Calculated properties

optB88-vdW run on WVS4 [C2/m] (remark: doubtful) finished: near-Fermi-level density of states (DOS, window half-width ≈ 0.4 eV) = 0.447 states/eV per atom
r2SCAN run on ordered Mg0.5Cd0.5S [P4/mmm], (110) face, film 15.9 angstroms in thickness (remark: doubtful: it includes the strain energy of another functional's geometry) finished: surface energy γ = 0.39 J/m2
PBE run on ordered Mg2Si0.5Ge0.5 [R-3m], (11-20) face, film 9.0 angstroms in thickness finished: CBM depth below vacuum = 3.37 eV
HSE06+D3(BJ) run on alpha-cristobalite silica [P41212] finished: calculated bandgap energy = 7.51 eV; vs lab value: SiO2 (phase not stated): band gap = 9.0 eV (indirect)
LDA run on Ga3Te2Se, antimony-for-tellurium substitution (site 4 of 4) in a sheet, with 8.33% antimony (remark: doubtful) finished: cell spin magnetic moment = 0.491 μ_B, largest local magnetic moment (spin contribution) = 0.152 μ_B
PBEsol run on ordered Hf0.25Ti0.75O2 [Pm], fluorine-for-oxygen substitution (site 5 of 8), site fraction 1/16 finished: unit cell dimension a = 6.044 angstrom, cell parameter along the b axis = 3.823 angstrom, c = 9.187 angstrom, average distance from the dopant site to its 3 nearest neighbors = 2.205 angstrom, relative change in volume per atom = 1.517 %
LAK run on cubic spinel cadmium stannate, neutral tin vacancy, relative to the pure elements, supercell of 28 atoms (remark: doubtful: it includes the strain energy of another functional's geometry) finished: defect formation enthalpy ΔH_f = 10.83 eV
SevenNet-0 (machine-learned potential) run on InAuSn8 [C222] (remark: doubtful: it relaxed to a cell whose proportions differ from the given one's by over 8%) finished: enthalpy of formation = -0.03 eV/atom
r2SCAN run on Sr2Sc2CAs2 [P-6m2], nitrogen-for-carbon substitution, site fraction 1/4 finished: unit cell dimension a = 4.043 angstrom, c = 12.58 angstrom, average distance from the dopant site to its 3 nearest neighbors = 2.289 angstrom, relative change in volume per atom = -0.777 %
BLYP+D3 run on SnSSe [P3m1], 2D slab, 2 ML finished: cleavage energy = 0.43 J/m2
SevenNet-0 (machine-learned potential) run on ordered Cd0.75Zn0.25Te [P-43m] finished: V/N = 34.6 Å3/atom
PBE run on InGa2PAs2 [Imm2], (100) face, film 6.1 angstroms in thickness finished: valence band maximum below the vacuum level = 4.91 eV
r2SCAN run on CsPbI2Br perovskite [P4/mmm] finished: density = 4.659 g cm⁻³, average nearest-neighbour interatomic distance = 3.328 angstrom, unit cell dimension a = 6.365 angstrom, c = 5.928 angstrom, average distance from Br to its 2 nearest neighbors = 2.964 angstrom, average distance from I to its 2 nearest neighbors = 3.183 angstrom
PBEsol+D3 run on zinc blende ZnS [F-43m], (110) face, film 5.7 angstroms in thickness finished: CBM depth below vacuum = 3.71 eV; vs lab value: electron affinity = 3.8 eV ((110) face, photoemission ionisation energy minus band gap)
LDA run on RbInTe2 [I4/mcm], (101) face, film 11.3 angstroms in thickness finished: CBM depth below vacuum = 3.58 eV
PBEsol run on ZrGeSi [F222] finished: enthalpy of formation = -0.65 eV/atom